Calculated properties

BaTiN2 (#129) / DFT-r2SCAN / average volume per atom: 16.0 Å³/atom
PbLu3V4O16 (#38) / DFT-r2SCAN / average volume per atom: 13.1 Å³/atom
PbV2O7 (#148) / r²SCAN+U / average volume per atom: 17.6 Å³/atom
Rb4Li2BiSb (#51) / HSE06+D3 / average volume per atom: 35.3 Å³/atom
β-germanium diselenide / optB86b-vdW / average volume per atom: 29.1 Å³/atom
CuBe2AlTe4 (#121) / r²SCAN+rVV10 / average volume per atom: 24.7 Å³/atom
ThRh3B (#221) / r²SCAN+rVV10 / average volume per atom: 15.2 Å³/atom
boron monoselenide (#160) / r²SCAN+rVV10 / average volume per atom: 16.3 Å³/atom
Ce2Ru2Al (#64) / DFT-r2SCAN / average volume per atom: 20.5 Å³/atom
Zr4Al3C6 (#160) / DFT-r2SCAN / average volume per atom: 12.4 Å³/atom
1T-cobalt disulfide / DFT-PBE / average volume per atom: 15.4 Å³/atom [experiment: CoS2 (Pa-3): volume 14.16 Å³/atom (295 K, diffraction)]
CaLaCu4 (#191) / DFT-r2SCAN / average volume per atom: 20.1 Å³/atom